DFT results

When Ni2FeF7 (C222_1) is calculated with r2SCAN+U, the average volume per atom is 11 Å³/atom.

When Bi2RuO6 (Cm) is calculated with r2SCAN+rVV10, the density is 8.88 g cm⁻³ and the atomisation energy per atom is 4.44 eV atom⁻¹.

When Cu9Ta16O48 (Fmmm) is calculated with r2SCAN, the B0 is 202 GPa.

When SrMnGeO5 (C2/c) is calculated with PET-OMat, harmonic, on a structure that the potential relaxed and DFT didn't, the MLIP-predicted lowest ω_opt(Γ) (< 0 if imaginary) is 61 cm^-1, the MLIP highest zone-center phonon frequency without the non-analytical correction is 742 cm^-1, the MLIP-predicted frequency of the softest cell-doubling mode (negative for an unstable mode) is 55 cm^-1, the frequency of the most unstable phonon mode with a machine-learned interatomic potential (negative, or 0 if all modes are stable) is 0 cm^-1, the phonon ω_max (MLIP) is 746 cm^-1 and the average phonon frequency from a machine-learning interatomic potential is 356 cm^-1.

When Cr2Se2S (Pna2_1) is calculated with r2SCAN+rVV10, the average volume per atom is 18 Å³/atom.

When AuTaWTe5 (P2/m) is calculated with r2SCAN+rVV10, the average volume per atom is 27 Å³/atom.

When Fe6InRh5O18 (P3) is calculated with r2SCAN+U, the energy of the FM state above the lowest magnetic order (collinear or noncollinear) is 106 meV per magnetic atom, the net magnetization μ₀M with unconstrained spin directions is 0.37 T and the net magnetisation per magnetic atom with non-collinear spins allowed is 1.67 μ_B.

We ran r2SCAN on MnIr3 (R-3m) and found that its average volume per atom is 14 Å³/atom.

We ran r2SCAN on W4Zn3 (P321) and found that its average volume per atom is 15 Å³/atom.

We ran PBEsol on SmS (Fm-3m) and found that its formation energy is -2.1 eV atom⁻¹. In experiments on it, the formation enthalpy is -430.9 kJ/mol (298 K).

We ran r2SCAN on MgTa2N4 (P2/c) and found that its density is 8.64 g cm⁻³, its energy relative to competing phases is 134 meV/atom and its atomisation energy per atom is 6.42 eV atom⁻¹.

We ran PBEsol on L10 FePt (P4/mmm) and found that its SCF anisotropy field μ₀H_a at the PBEsol level is 26.1 T, its magnetic hardness κ (SCF, PBEsol) is 3.07, its upper bound on the maximum energy product (self-consistent PBEsol) is 382 kJ/m³ and its magnetic polarization (J = μ_0M) from PBEsol is 1.39 T.

We ran r2SCAN on Mg3HfO5 (Pc) and found that its formation energy is -3.2 eV atom⁻¹.

When GeMoSe5 (Immm) is calculated with r2SCAN+rVV10, the maximum atomic magnetic moment μ_max is 0.71 μ_B, the magnetization is 0.00 T and the FM stabilisation energy against the most favourable competing order is -10 meV per magnetic atom.

We ran r2SCAN+rVV10 on MgCoCuZn2As3 (P1) and found that its average volume per atom is 17 Å³/atom.

We ran r2SCAN on K4ZnTe3 (Pmc21) (no spin) and found that its density is 3.25 g cm⁻³ and its atomisation energy per atom is 2.54 eV atom⁻¹.

When Li2Ba7SrMn2W2Te2O24 (R3m) is calculated with r2SCAN+U, the calculated Eg^dir is 1.07 eV.

When LiHfMnH6 (F-43m) is calculated with r2SCAN, the average volume per atom is 7 Å³/atom.

We ran r2SCAN on Si2CO6 (R-3) and found that its magnetic moment per atom is 0.0 Bohr magnetons per atom.

When Mg2AlNbO6 (R3) (gap: HSE06, wavelength: 589, thickness: 500) is calculated with r2SCAN with independent particles and HSE06's gap, at long wavelengths, the index of refraction n(λ → ∞) at the independent-particle level is 1.92 and the long-wavelength birefringence in the independent-particle approximation is 0.084.

We ran r2SCAN on InTa2N2 (I4/mmm) and found that its average volume per atom is 14 Å³/atom.

We ran r2SCAN on Sr5CoP4 (P-1) (remark: the magnetic order is undecided) and found that its magnetic moment per atom is 0.1 Bohr magnetons per atom.

We ran diffusion Monte Carlo on cohesion (with LDA's fixed nodes, against r2SCAN) on NaSbBrF3 (R32) and found that its ΔE_coh (DMC − DFT) is 0.00 eV atom⁻¹.

When Cu2Si2O7 (R3) is calculated with r2SCAN+U, the modulus of elasticity in shear is 40 GPa and the modulus of elasticity in tension is 104 GPa.